Simulation summary

1. hexagonal AlGaIn₂Se₆ in P-6m2, #187: PBE+D3(BJ)-ATM (remark: without LO-TO splitting) highest zone-center phonon frequency 350 cm-1
2. orthorhombic HfO₄W in Pmmm, #47: PET-OMAD-S (machine-learned potential) (remark: without LO-TO splitting) highest zone-center phonon frequency 792 cm-1
3. ZnO in F-43m: LDA (remark: without LO-TO splitting) highest zone-center phonon frequency 403 cm-1; vs expt.: ZnO (P63mc): highest zone-centre phonon 552 cm⁻¹ (the silent B1 mode, at 10 K, by inelastic neutron scattering, on a single crystal)
4. rhombohedral Ge₃SnTe₄ in R-3m, #166: PBE (remark: without LO-TO splitting) highest zone-center phonon frequency 152 cm-1